Task: estimate the r2SCAN+rVV10 result for Pr2CrN3 [Immm].
Answer: volume per atom 14.7 Å³/atom

Task: estimate the r2SCAN result for orthorhombic Sr3Cd2Sn3 [Cmcm].
Answer: volume per atom 30.7 Å³/atom

Q: What does r2SCAN give for Sc2GeTe [R3m] (no spin)?
A: The volume per atom is 23.6 Å³/atom.

Q: What does r2SCAN+rVV10 give for hexagonal Tb6FeBi2 [P-62m]?
A: The volume per atom is 27.9 Å³/atom.

Q: What does optB86b-vdW give for tetragonal Ta5Se2 [I4/mmm]?
A: The volume per atom is 18.8 Å³/atom.

Q: What does HSE06 give for rhombohedral Li24Nb7PO32 [R3m]?
A: The volume per atom is 9.1 Å³/atom.

Q: What does r2SCAN give for takedaite (tricalcium diborate)?
A: The volume per atom is 11.5 Å³/atom.
Measurements on Ca3(BO3)2 (R-3c) find a volume of 11.59 Å³/atom (diffraction).

Task: estimate the r2SCAN+rVV10 result for orthorhombic Ga5As3Te3 [Pmm2].
Answer: volume per atom 26.2 Å³/atom

Task: estimate the r2SCAN result for cubic Sc31WAg32 [Im-3m].
Answer: volume per atom 19.8 Å³/atom

Q: What does r2SCAN give for triclinic Pd7Au4Cd [P-1]?
A: The volume per atom is 16.1 Å³/atom.

Task: estimate the r2SCAN result for rhombohedral Sr3Al2O6 (tristrontium aluminate) [R-3].
Answer: volume per atom 15.4 Å³/atom

Task: estimate the LDA result for tetragonal Mo5GeB2 [I4/mcm].
Answer: volume per atom 12.4 Å³/atom

Task: estimate the r2SCAN+rVV10 result for CsBaI3 [Cmcm].
Answer: volume per atom 50.6 Å³/atom

Task: estimate the r2SCAN result for trigonal Cr2Rh4C [P-3m1].
Answer: volume per atom 12.0 Å³/atom

Task: estimate the r2SCAN result for Zr3C2H [P-3m1].
Answer: volume per atom 13.0 Å³/atom

Q: What does r2SCAN give for hexagonal Y3Ge5 [P-62c]?
A: The volume per atom is 21.5 Å³/atom.

Task: estimate the r2SCAN result for Pd5Zn2P [Pbam].
Answer: volume per atom 14.3 Å³/atom

Q: What does r2SCAN give for triclinic ordered Zr3Ge0.0625Si0.9375 [P1]?
A: The volume per atom is 20.7 Å³/atom.

Task: estimate the r2SCAN result for hexagonal Hf2NiAl3 [P6_3/mmc].
Answer: volume per atom 16.1 Å³/atom

Task: estimate the r2SCAN+U result for monoclinic Bi16ZnNi7O48 [C2/m].
Answer: volume per atom 12.6 Å³/atom

Task: estimate the r2SCAN result for triclinic K4HfO4 [P-1].
Answer: volume per atom 20.2 Å³/atom

Q: What does r2SCAN give for trigonal MgTa2O6 (magnesium ditantalate) [P321]?
A: The volume per atom is 11.0 Å³/atom.
When MgTa2O6 (P42/mnm) is measured, the volume is 11.38 Å³/atom (diffraction).

Task: estimate the r2SCAN+rVV10 result for monoclinic NdTaO4 (neodymium orthotantalate) [C2/c].
Answer: volume per atom 13.1 Å³/atom
When it is measured, the volume is 13.06 Å³/atom (diffraction).

Task: estimate the r2SCAN+rVV10 result for 1T-TaTe2 [P-3m1] (no spin).
Answer: volume per atom 27.3 Å³/atom
Experimentally, TaTe2 (C2/m) has a volume of 26.32 Å³/atom (diffraction).